PBE+D3(BJ) predicts that an atomically thin sheet of hafnium vanadium selenide (Hf<sub>2</sub>VSe<sub>6</sub>) [C2/m] (1 layer) has a cleavage energy E<sub>cl</sub> of 0.47 J m-2.
r2SCAN gives Ru at the Re position (site 2 of 4) in molybdenum rhenium selenide (MoRe<sub>2</sub>Se<sub>4</sub>) [P1] (1 in 8) an energy of substitution of 0.73 eV.
PBEsol gives H at the O position in tungsten(VI) oxide [Pm-3m] (1 in 24) (remark: doubtful) an energy of substitution of 2.57 eV.
PBEsol predicts that the (0001) surface of dhcp Co [P63/mmc] (4.0 Å film) has an E<sub>vac</sub> − E<sub>F</sub> of 5.17 eV. When Co (hcp, P63/mmc) is measured, the work function is 5.1 eV ((0001) face, 300 K, photoemission).